DFT results

1. NaCrSi2O6 (C2/c): PBEsol cell volume per atom 10 A^3/atom; vs lab value: volume 10.46 Å³/atom (diffraction)
2. Fe3Al (Fm-3m): optB88-vdW local spin moment on Fe 2.38 μB; vs lab value: ordered moment 2.18 μB (DO3, for Fe, 300 K, Fe_II site, spin moment, corrected to perfect atomic order)
3. B2 MgAg: MS2 orientation-averaged shear modulus G 32.0 GPa, isotropic modulus of elasticity E 83.7 GPa, effective isotropic Poisson ratio 0.310, C11 91.3 GPa, C12 64.3 GPa, C13 64.3 GPa; vs lab value: C11 83.8 GPa (single crystal, 300 K, ultrasonic pulse-echo), C12 56 GPa (B2, single crystal, 298 K)
4. almandine garnet Fe3Al2Si3O12: r2SCANh unit cell dimension a 11.492 Å; vs lab value: a = 11.526 Å (almandine)
5. Ti2InC MAX phase: PET-OMat, Reuss's bound at 300 K, on a structure that the potential relaxed and DFT didn't bulk modulus B 119 GPa; vs lab value: bulk modulus 148 GPa (MAX phase)
6. monoclinic potassium ytterbium tungstate: r2SCAN+D3 unit cell dimension a 10.575 Å, cell parameter along the b axis 10.230 Å, c-axis lattice parameter 7.464 Å, β angle 130.68 degrees
7. tetragonal lanthanum oxybromide (LaOBr) (P4/nmm, tetragonal): rev-vdW-DF2 calculated band gap 3.6 eV; vs lab value: optical gap 5.35 eV (powder, diffuse reflectance edge)
8. cubic BaTiO3 (Pm-3m): LAK bulk modulus B 176 GPa; vs lab value: bulk modulus 200 GPa (cubic perovskite)
9. α-cesium lead chloride: PBE+D3 orientation-averaged shear modulus G 10.1 GPa, isotropic modulus of elasticity E 26.6 GPa, effective isotropic Poisson ratio 0.315, C11 55.7 GPa, C12 8.0 GPa, C13 8.0 GPa; vs lab value: shear modulus 5.67 GPa (cubic perovskite, 323 K, Hill average of single-crystal constants, pulse ultrasonic elastic constants), Poisson's ratio 0.373 (cubic perovskite, single crystal, 323 K, isotropic Hill average from single-crystal elastic constants, ultrasonic pulse)
10. NbRh3 (Pm-3m): revPBE+D3 bulk modulus B 284 GPa
11. MgCu2-type TmPt2: r2SCAN+rVV10 unit cell dimension a 7.555 Å; vs lab value: a = 7.556 Å (diffraction)
12. orthorhombic potassium triniobate (KNb3O8) (Cmcm, orthorhombic): r2SCAN0 (remark: without LO-TO splitting) maximum zone-center phonon frequency (no LO-TO splitting) 1042 cm^-1
13. gamma-silver iodide: HSE06+D3 (remark: of the electrons alone, at long wavelengths) refr. index 2.12, optical anisotropy Δn 0.000; vs lab value: refractive index 2.22 (sphalerite, at 589 nm); AgI (iodyrite, P63mc): size of the birefringence 0.01 (single crystal, at 589 nm)
14. rhombohedral chromium tribromide: r2SCAN0 formation energy -1.2 eV atom⁻¹; vs lab value: formation enthalpy -427 kJ/mol (298 K)
15. monoclinic hexavanadium tridecaoxide (V6O13) (C2/m, monoclinic): revPBE unit cell dimension a 11.975 Å, cell parameter along the b axis 3.693 Å, c-axis lattice parameter 10.427 Å, β angle 100.67 degrees; vs lab value: a = 11.922, b = 3.68, c = 10.138 Å (on the paper's own axes)
16. geikielite (magnesium titanate), geometry optimized with r2SCAN: CAM-B3LYP calculated band gap 8.5 eV; vs lab value: band gap 3.7 eV (298 K)